{"compound": "PbSi5Ge6", "space_group": "Pmm2, #25", "method": "PET-OMAD-S (machine-learned potential)", "remark": "without LO-TO splitting", "highest zone-center phonon frequency [cm-1]": 393}
{"compound": "manganese phosphorus trisulfide (MnPS3)", "space_group": "C2/m, #12", "system": "+2% equibiaxial strain in (001), other strain components zero", "lab value": "unstrained MnPS3 (C2/m): ordered moment = 4.43 μB (for Mn, by neutron diffraction)", "method": "r²SCAN", "largest spin moment on one atom [μB]": 4.282}
{"compound": "AgIn", "space_group": "P-6m2, #187", "system": "+1% strain applied along the [11-20] axis", "method": "GGA-PBEsol", "volume [Å³/atom]": 20}
{"compound": "cubic barium tin oxide", "space_group": "Pm-3m, #221", "system": "optimized from Pm-3m input geometry", "lab value": "bulk modulus = 145.8 GPa (polycrystal, 95% dense, ultrasonic pulse-echo)", "method": "MACE-MPA-0+D3(BJ) (machine-learned potential)", "bulk modulus [GPa]": 140}
{"compound": "ordered Ga0.8Al0.2As", "space_group": "R3m, #160", "method": "PET-MAD-S 1.6 (machine-learned potential)", "formation energy [eV/atom]": -0.5}
{"compound": "RuV2NbO8", "space_group": "Cm", "system": "+2.25% uniaxial strain along [001], other dimensions held", "method": "GGA-PBEsol", "density of states within about 0.4 eV of the Fermi level [states/eV per atom]": 0.350, "spin polarisation near the Fermi level [%]": 42.09, "largest spin moment on one atom [μB]": 0.767, "energy relative to the unstrained cell [meV/atom]": 3.920, "uniaxial stress, positive in tension [GPa]": 5.057}
{"compound": "Nb2S5", "space_group": "Pbam, #55", "method": "GGA-PBE", "remark": "doubtful", "hole mass (harmonic mean over directions) [m_e]": 0.599}
{"compound": "CeC3O6H3", "space_group": "R3m, #160", "system": "+1% (0001) biaxial strain", "method": "GGA-PBEsol", "strain normal to the (0001) plane [%]": -0.867}
{"compound": "GeSe", "system": "sheet, +1% biaxial strain in its plane", "method": "GGA-PBEsol", "remark": "without LO-TO splitting", "highest zone-center phonon frequency [cm-1]": 241}
{"compound": "BiBa2NbO6", "space_group": "P4/mmm, #123", "method": "GGA-PBEsol", "volume [Å³/atom]": 16}
{"compound": "TmCr6Sb6", "space_group": "Cmcm, #63", "method": "GGA-PBE", "lattice constant a [Å]": 8.805, "lattice constant b [Å]": 19.48, "lattice constant c [Å]": 5.617}
{"compound": "WMoN", "space_group": "Imma, #74", "method": "GGA-PBEsol", "volume [Å³/atom]": 12}
{"compound": "Sn2PtS5Se", "space_group": "P3m1", "system": "+1% uniaxial strain along [0001]", "method": "PBE+D3(BJ)", "mean electron effective mass [m_e]": 0.38}
{"compound": "HfZr3CN3", "space_group": "R3m, #160", "system": "-1.2% (0001) biaxial strain", "method": "GGA-PBE", "strain normal to the (0001) plane [%]": 0.877}
{"compound": "Zr2SnPtS8", "space_group": "C2/m, #12", "system": "+2.4% (100) biaxial strain", "method": "GFN1-xTB (tight binding)", "volume [Å³/atom]": 21}
{"compound": "Sc2BiAlO6", "space_group": "R3, #146", "method": "MACE-MPA-0+D3(BJ) (machine-learned potential)", "shear modulus (Hill average) [GPa]": 62.43, "Young's modulus (Hill average) [GPa]": 165.7, "elastic constant C11 [GPa]": 266.8, "elastic constant C12 [GPa]": 137.9, "elastic constant C13 [GPa]": 106.3, "elastic constant C33 [GPa]": 219.6}
{"compound": "InGaAlN3", "space_group": "Cm, #8", "method": "GGA-PBEsol", "calculated smallest direct gap [eV]": 1.251}
{"compound": "TaCoRe", "space_group": "P3m1, #156", "method": "MACE-MPA-0 (machine-learned potential)", "formation energy [eV/atom]": 0.1}
{"compound": "Sc2YAlO6", "space_group": "R3", "method": "MACE-MPA-0 (machine-learned potential)", "shear modulus (Hill average) [GPa]": 77.31, "Young's modulus (Hill average) [GPa]": 201.2, "elastic constant C11 [GPa]": 299.2, "elastic constant C12 [GPa]": 140.1, "elastic constant C13 [GPa]": 101.6, "elastic constant C33 [GPa]": 247.9}
{"compound": "Mg2MnGaAl2", "space_group": "C2/m, #12", "method": "GGA-PBE", "formation energy [eV/atom]": -0.1}
{"compound": "CdTaVO6", "space_group": "P-1", "method": "PBEsol0", "calculated band gap [eV]": 4.4}
{"compound": "cobalt aluminum oxide spinel", "method": "optB88-vdW", "remark": "not the ground state", "net magnetic moment [μB/atom]": 0.4}
{"compound": "delta-Ni2Al3", "method": "EAM (force field)", "volume [Å³/atom]": 16}
{"compound": "Pt2Au2CdGe", "space_group": "P-6m2, #187", "method": "GGA-PBEsol", "density of states within about 0.2 eV of the Fermi level [states/eV per atom]": 0.399}